Compound, Symmetry, Case, experiment, Theory, Result
LuHf2TaO8, P1, -, -, GW (G₀W₀@r2SCAN), calculated band-gap energy 6.20 eV
HgI₄K₂, Fd3̄m, -, -, r2SCAN+rVV10, modulus of elasticity in shear 3 GPa; modulus of elasticity in tension 10 GPa
B₂CsO₆Ta, Pmn2₁, gap: HSE06, -, "the Bethe-Salpeter equation (on r2SCAN's bands, from HSE06's gap)", excitation energy of the lowest bright exciton (using the HSE06 band gap) 4.52 eV
FFeMn₂O₃, R3̄m, -, -, r2SCAN+U, total magnetic moment per atom 0.71 μB per atom
hexagonal europium hydroxide, -, -, density = 5.37 g/cm³, r2SCAN+rVV10, calculated density 5.38 g/cc; energy above the convex hull of competing phases -19 meV/atom; cohesive energy Ec 4.45 eV atom⁻¹
terbium metaborate, R3, -, -, DFT (PBE), E_form -2.66 eV atom⁻¹
BiGe₃Te₅Tl, R3m, -, -, HSE06 hybrid DFT, calculated band-gap energy 0.61 eV
Mg₃PoSe₂, P6₃/mmc, -, -, r2SCAN+rVV10, cell volume per atom 22.9 Å^3/atom
In₂Pt, Fm3̄m, no spin, -, r2SCAN meta-GGA, modulus of elasticity in shear 31 GPa; modulus of elasticity in tension 86 GPa
boron trifluoride, P6₃/m, -, "BF3 (phase not stated): density = 1.87 g/cm³ (143 K, solid, relative density)", r2SCAN+D4, calculated density 2.25 g/cc; energy above the convex hull of competing phases 9 meV/atom
Cs₃S₃Sb, R3c, -, -, r2SCAN meta-GGA, calculated density 3.68 g/cc; cohesive energy Ec 3.08 eV atom⁻¹
brizziite (sodium antimonate), -, -, -, DFT (PBEsol), E_form -1.67 eV atom⁻¹
rock-salt CdS, Fm-3m, -, -, r2SCAN+rVV10, total magnetic moment per atom 0.00 μB per atom
Ni₃Sb, Pmmn, -, volume = 13.02 Å³/atom (diffraction), r2SCAN meta-GGA, cell volume per atom 12.5 Å^3/atom
lithium periodate, P2₁2₁2, -, LiIO4 (P21/c): volume = 14.40 Å³/atom (diffraction), r2SCAN meta-GGA, cell volume per atom 10.9 Å^3/atom
LiOs₂W, Fm3̄m, -, -, r2SCAN meta-GGA, total magnetic moment per atom 0.00 μB per atom